Simulation summary

Q: What does r2SCAN give for W4B in Pmmn?
A: The volume is 14 Å³/atom.

Q: What does r2SCAN give for BVO (BiVO4) in P4/nbm?
A: The volume is 13 Å³/atom.
Experimentally, BiVO4 (Pbcn) has a volume of 13.51 Å³/atom (diffraction).

Q: What does r²SCAN+rVV10 give for NiSc2Se5 in P-3?
A: The volume is 22 Å³/atom.

Q: What does r²SCAN+rVV10 give for Hf4S5 in Pca21?
A: The volume is 18 Å³/atom.

Task: estimate the r²SCAN+rVV10 result for CoZnPF in Pnma.
Answer: volume 13 Å³/atom

Task: estimate the r2SCAN result for palladium aluminate (PdAl2O4) in C2/m.
Answer: volume 10 Å³/atom

Task: estimate the r2SCAN result for CuZn2O3 in P-4m2.
Answer: volume 11 Å³/atom

Task: estimate the r2SCAN result for NbMnAuSnSi in P21/m.
Answer: volume 18 Å³/atom

Q: What does r2SCAN give for Co3Ni in I4/mmm?
A: The volume is 11 Å³/atom.

Task: estimate the r²SCAN+U result for SrNiIn2O5 in C2/m.
Answer: volume 13 Å³/atom

Q: What does PBEsol give for ScZr4Ti3Fe16 in P-43m?
A: The volume is 13 Å³/atom.

Task: estimate the r²SCAN+U result for Fe5O8 in C2/m.
Answer: volume 11 Å³/atom

Task: estimate the r2SCAN result for Zr4Mo3Tc5 in P-6m2.
Answer: volume 17 Å³/atom

Q: What does r2SCAN give for Lu4Cu2O7 in P21/m?
A: The volume is 14 Å³/atom.

Task: estimate the r2SCAN result for BaAgZnO3 in P1.
Answer: volume 18 Å³/atom

Task: estimate the r²SCAN+rVV10 result for Ni2TeS2 in P3.
Answer: volume 17 Å³/atom

Q: What does r²SCAN+rVV10 give for α-PbO2-type stannic oxide in Pbcn (spin-paired calculation)?
A: The volume is 12 Å³/atom.
Experimentally, SnO2 (P42/mnm) has a volume of 11.92 Å³/atom (diffraction).

Task: estimate the r²SCAN+rVV10 result for TiAlAs2 in Pmn21.
Answer: volume 20 Å³/atom

Task: estimate the PBEsol result for chromium disilicide (CrSi2) in I4/mmm.
Answer: volume 12 Å³/atom
As measured, CrSi2 (P6422) has a volume of 12.02 Å³/atom (diffraction).

Q: What does r2SCAN give for magnesium metasilicate (MgSiO3) in Pnma?
A: The volume is 10 Å³/atom.
Measurements on MgSiO3 (Pbca) find a volume of 10.43 Å³/atom (diffraction).

Task: estimate the r²SCAN+rVV10 result for AuSbO2 in Cc.
Answer: volume 14 Å³/atom

Q: What does r²SCAN+U give for PtTiF4 in P-1?
A: The volume is 13 Å³/atom.

Task: estimate the r²SCAN+U result for tungsten monoxide (WO) in P42/mmc.
Answer: volume 13 Å³/atom

Q: What does r2SCAN give for GdSc4Fe5 in P4/m?
A: The volume is 18 Å³/atom.

Q: What does r²SCAN+rVV10 give for PdGa2Se4 in P42/mnm?
A: The volume is 23 Å³/atom.

Q: What does HSE06+D3 give for antimony sulfide (Sb2S3) in Pnma?
A: The volume is 23 Å³/atom.
In experiments on it, the volume is 24.30 Å³/atom (diffraction).

Q: What does r²SCAN+rVV10 give for Au2RuSe3 in Pm?
A: The volume is 20 Å³/atom.

Task: estimate the r²SCAN+rVV10 result for chalcopyrite copper gallium selenide.
Answer: volume 22 Å³/atom
When CuGaSe2 (I-42d) is measured, the volume is 21.76 Å³/atom (293 K, diffraction).

Q: What does r2SCAN give for Be10Si3O16 in Pmn21?
A: The volume is 8 Å³/atom.

Task: estimate the r2SCAN result for LaVMn2 in P2/c.
Answer: volume 20 Å³/atom

Task: estimate the r²SCANh result for Ba3SrV2W2O12 in R-3.
Answer: volume 13 Å³/atom

Task: estimate the r2SCAN result for AlSi3N5 in P63.
Answer: volume 10 Å³/atom